{"compound": "indium(II) telluride", "space_group": "#194", "lab value": "InTe (P63/mmc): band gap = 1.8 eV (film, 2 layers, scanning tunnelling spectroscopy)", "method": "PBE+D3(BJ)", "theoretical Eg [eV]": 0.21}
{"compound": "GeSi₂O₆", "space_group": "#21", "method": "r2SCAN", "theoretical Eg [eV]": 4.92}